Calculated properties

GGA-PBEsol predicts that monoclinic YIn<sub>5</sub>O<sub>9</sub> (Cm) has an average volume per atom of 12.5 Å³/atom.

MACE-MPA-0 (machine-learned potential) gives cubic Cs<sub>2</sub>TaBr<sub>6</sub> (Fm-3m) an average volume per atom of 38.4 Å³/atom.

GGA-PBEsol predicts that orthorhombic Au<sub>2</sub>ZnAl<sub>2</sub> (Pmmn) has an average volume per atom of 17.0 Å³/atom.

GGA-PBEsol predicts that monoclinic SnGe<sub>5</sub>Si<sub>5</sub>C (Cm) has an average volume per atom of 20.3 Å³/atom.

HSE predicts that orthorhombic Pb<sub>2</sub>TeS (Pmmm) has an average volume per atom of 30.6 Å³/atom.

GGA-PBEsol predicts that tetragonal AuAsO<sub>4</sub> (I-4) has an average volume per atom of 13.7 Å³/atom.

r²SCAN gives WHg2TlF6 (Immm) an average volume per atom of 21.7 Å³/atom.

r²SCAN gives tetragonal LiCdPSe<sub>4</sub> (I-4) an average volume per atom of 27.2 Å³/atom.

r²SCAN gives trigonal SrMgZn<sub>2</sub>Ge<sub>2</sub> (P-3m1) an average volume per atom of 20.8 Å³/atom.

DFT-LDA gives tetragonal InS (I4/mcm) an average volume per atom of 23.1 Å³/atom. As measured, InS (Pnnm) has a volume of 23.29 Å³/atom (diffraction).

HSE predicts that orthorhombic CsNa<sub>2</sub>H<sub>2</sub>F (Immm) has an average volume per atom of 18.9 Å³/atom.

mBEEF predicts that monoclinic RbTlIn<sub>2</sub>I<sub>4</sub> (P2/m) has an average volume per atom of 47.3 Å³/atom.